Computed values

According to r2SCAN, NpSb (Fm-3m) has a cell volume per atom of 30.9 A^3/atom. As measured, it has a volume of 30.58 Å³/atom (diffraction).
At the SevenNet-l3i5 (machine-learned potential) level, Mg2LaTaO6 (#148) shows a cell volume per atom of 13.1 A^3/atom.